Computed values

Calculations on the (010) surface of HfTiS4 in Pc (6.0 Å film) with PET-OMat-S (machine-learned potential) yield a surface energy γ of 0.2 J m⁻².
With PET-MAD-S 1.6 (machine-learned potential), we obtain for PbCdSnTe$_3$ in P3m1, trigonal an elastic stiffness c44 of 21.46 GPa, a Poisson's ratio (Voigt–Reuss–Hill average) of 0.323, a polycrystalline longitudinal elastic wave velocity v$_l$ of 2.995 km/s, a speed of sound (shear waves, polycrystal) of 1.533 km/s and a Debye temperature from elastic wave velocities of 161.4 K.
With rSCAN, we obtain for an Al dopant on a Si site ($\mathrm{Al_{Si}}$) in TaSiC$_2$ in P6$_3$mc, hexagonal (1 out of 8) (remark: doubtful: it includes the strain energy of another functional's geometry) a ΔE$_{sub}$ of -0.6 eV.
With HSE06, we obtain for HfTiO$_4$ in P2/c, monoclinic a theoretical band gap of 4.4 eV. As measured, HfTiO4 (orthorhombic, Pbcn) has an optical gap of 3.42 eV (film, annealed, indirect allowed transition, XPS Hf:Ti 0.38:0.62, optical absorption).
With PBEsol, we obtain for SrFCl in P6$_3$/mmc, hexagonal a volume of 20 Å3/atom. Experimentally, SrFCl (P4/nmm) has a volume of 19.74 Å³/atom (diffraction).
With PBE, we obtain for the (100) surface of LiMnAs in P4/nmm (9.6 Å film) (remark: not the ground state; doubtful: it includes the strain energy of another functional's geometry) a surface energy γ of 0.7 J m⁻².
With PBE, we obtain for La substituting for Ca in CaF2 in Fm-3m (1 in 8) a unit-cell parameter a of 5.585 Å, an average distance from the impurity site to the 8 nearest atoms of 2.501 Å and a change in cell volume per atom of 3.847 %.
With r2SCAN, we obtain for CSi$_3$ in P3m1, trigonal a D(E) averaged from about 0.2 eV below to about 0.2 eV above E$_F$ of 0.207 states/eV per atom and a mean Fermi velocity ⟨v$_F$⟩ of 5.412 10⁵ m/s.
Calculations on RhCo in P-6m2, hexagonal with MACE-MPA-0 (machine-learned potential) yield an elastic stiffness c44 of 97.79 GPa.
With PBEsol, we obtain for MgZnSi$_2$O$_6$ in Cm, monoclinic a mean nearest-neighbour (NN) distance of magnesium for a coordination number of 6 of 2.085 Å and a mean nearest-neighbour (NN) distance of zinc for a coordination number of 6 of 2.106 Å.
Calculations on α-SnO in P4/nmm, tetragonal with r2SCAN+rVV10 yield a D(E) averaged from about 0.4 eV below to about 0.4 eV above E$_F$ of 0.035 states/eV per atom.
With PBEsol, we obtain for a sheet of GeTe an ionization potential (IP) of 4.1 eV.